Compound	Symmetry	System	Functional	Remark	Result	experiment
Co2NiSi6	P-3m1	-	LAK	-	density of states within about 0.2 eV of the Fermi level 0.215 states/eV per atom	-
tetrataenite (NiFe)	-	at a pressure of 3 GPa	PBE	-	density of states within about 0.2 eV of the Fermi level 0.635 states/eV per atom; mean Fermi velocity 4.681 10⁵ m/s; spin polarisation near the Fermi level -40.20 %; largest spin moment on one atom 2.606 μB	NiFe (alloy, Fm-3m) at ambient pressure: ordered moment = 2.6 μB (for Fe, neutron diffuse scattering)
SiCoGe	P-62m	-	LDA	-	density of states within about 0.2 eV of the Fermi level 0.701 states/eV per atom	-
TiTaNi2Si4	P2/m	-	PBE	-	density of states within about 0.2 eV of the Fermi level 0.523 states/eV per atom	-
V3MoO6	R3	+2.4% (0001) biaxial strain	PBEsol	doubtful: it relaxed to a cell whose proportions differ from the given one's by over 8%	density of states within about 0.2 eV of the Fermi level 0.416 states/eV per atom; spin polarisation near the Fermi level 59.00 %; largest spin moment on one atom 1.242 μB; energy relative to the unstrained cell 8.854 meV/atom; mean in-plane stress, positive in tension 5.808 GPa	-
Ba2TiNbO6	P4/mmm	-	LDA	-	density of states within about 0.2 eV of the Fermi level 0.194 states/eV per atom	-
C15 HfCo2	-	ferromagnetic order	PBE	-	density of states within about 0.2 eV of the Fermi level 1.308 states/eV per atom; largest spin moment on one atom 0.635 μB	-
ZrTa2TiSi4	Pmm2	-	PBEsol	doubtful	density of states within about 0.2 eV of the Fermi level 0.480 states/eV per atom	-
V2Ag4GaSi	R-3m	-	PBE	-	density of states within about 0.2 eV of the Fermi level 0.927 states/eV per atom; spin polarisation near the Fermi level 64.80 %; largest spin moment on one atom 2.120 μB	-
Pt2Mo-type VNi2	-	-	TPSS	-	density of states within about 0.2 eV of the Fermi level 0.892 states/eV per atom; mean Fermi velocity 3.367 10⁵ m/s	-
TaWS4	-	2D sheet, uniaxially strained in-plane by +1.5%, normal to a shortest lattice vector	PBE	-	density of states within about 0.2 eV of the Fermi level 0.400 states/eV per atom; energy relative to the unstrained cell 2.539 meV/atom; uniaxial stress, positive in tension 1.813 N/m	-
L12 Fe3Ni	-	-	RPBE	-	density of states within about 0.2 eV of the Fermi level 1.174 states/eV per atom; spin polarisation near the Fermi level -63.62 %; largest spin moment on one atom 2.607 μB	-
TiMoN2	P-3m1	at a pressure of 5 GPa	PBEsol	-	density of states within about 0.2 eV of the Fermi level 0.258 states/eV per atom	-
TaWSe4	-	2D sheet	r2SCAN	-	density of states within about 0.2 eV of the Fermi level 0.484 states/eV per atom	-
TiNiSi4	Amm2	at a pressure of 4 GPa	r2SCAN	-	density of states within about 0.2 eV of the Fermi level 0.509 states/eV per atom	-
MnP-type nickel germanide	-	under +3.38% shear between [100] and [010]	PBEsol	-	density of states within about 0.2 eV of the Fermi level 0.278 states/eV per atom; energy relative to the unstrained cell 5.673 meV/atom; shear stress 4.076 GPa	-
Li4Au2GePb	R3m	-	r2SCAN	-	density of states within about 0.2 eV of the Fermi level 0.249 states/eV per atom	-
Sr2RuNbO6	P4/mmm	-	r2SCAN	-	density of states within about 0.2 eV of the Fermi level 0.184 states/eV per atom; spin polarisation near the Fermi level -79.63 %; largest spin moment on one atom 0.916 μB	-
B2 MgAg	Pm-3m	-	vdW-DF-C09	-	density of states within about 0.2 eV of the Fermi level 0.274 states/eV per atom; mean Fermi velocity 13.41 10⁵ m/s	-
cubic perovskite strontium cobaltite	Pm-3m	-2.4% (001) biaxial strain	LDA	-	density of states within about 0.2 eV of the Fermi level 0.672 states/eV per atom; spin polarisation near the Fermi level -74.32 %; largest spin moment on one atom 1.785 μB	unstrained SrCoO3 (cubic perovskite, Pm-3m): ordered moment = 2.1 μB (polycrystal, for Co, electrochemical synthesis)
Fe3Co2Ni	P4/mmm	(001) in-plane biaxial strain of -3.6%, no out-of-plane cell relaxation	PBEsol	-	density of states within about 0.2 eV of the Fermi level 1.036 states/eV per atom; spin polarisation near the Fermi level -75.45 %; largest spin moment on one atom 2.616 μB; energy relative to the unstrained cell 46.10 meV/atom; mean in-plane stress, positive in tension -19.22 GPa	-
MnFe	P4/nmm	+1.5% (001) biaxial strain	r2SCAN	-	density of states within about 0.2 eV of the Fermi level 0.864 states/eV per atom; mean Fermi velocity 2.385 10⁵ m/s; spin polarisation near the Fermi level 48.27 %; largest spin moment on one atom 2.520 μB	-
W5Mo2	I4/mmm	+2.4% (001) biaxial strain	r2SCAN	-	density of states within about 0.2 eV of the Fermi level 0.480 states/eV per atom	-
GdCuPb	P63/mmc	-	PBEsol	doubtful	density of states within about 0.2 eV of the Fermi level 0.406 states/eV per atom; spin polarisation near the Fermi level -16.46 %	-
gamma′-Fe3PdN	-	-	TPSS	-	density of states within about 0.2 eV of the Fermi level 0.757 states/eV per atom; spin polarisation near the Fermi level -64.01 %; largest spin moment on one atom 2.573 μB	-
PbSi3C	C2/m	-	rev-vdW-DF2	-	density of states within about 0.2 eV of the Fermi level 0.219 states/eV per atom	-
LaAu	Cmcm	+1% (001) biaxial strain	vdW-DF2	-	density of states within about 0.2 eV of the Fermi level 0.918 states/eV per atom; mean Fermi velocity 4.080 10⁵ m/s; energy relative to the unstrained cell 1.364 meV/atom; mean in-plane stress, positive in tension 0.646 GPa	-
RuWCN	P3m1	-	MS2	-	density of states within about 0.2 eV of the Fermi level 0.455 states/eV per atom	-
AuAlI4	R-3m	at a pressure of 2 GPa	PBE+D3	-	density of states within about 0.2 eV of the Fermi level 0.782 states/eV per atom	-
SnCdS2	P4mm	-	LDA	doubtful	density of states within about 0.2 eV of the Fermi level 0.158 states/eV per atom	-
Nb (niobium)	Im-3m	-	LDA	-	density of states within about 0.2 eV of the Fermi level 1.460 states/eV per atom; mean Fermi velocity 5.802 10⁵ m/s; Drude plasma energy (mean over directions) 9.638 eV; resistivity times mean free path, ρλ (mean over directions) 3.757 10⁻¹⁶ Ω m²	plasma energy = 7.21 eV (from infrared Drude fit, optical), product of resistivity and mean free path = 3.72 10⁻¹⁶ Ω m² (the material constant of Mayadas et al.)
GeSb2S4	R-3m	-	r2SCAN	-	density of states within about 0.2 eV of the Fermi level 0.394 states/eV per atom	-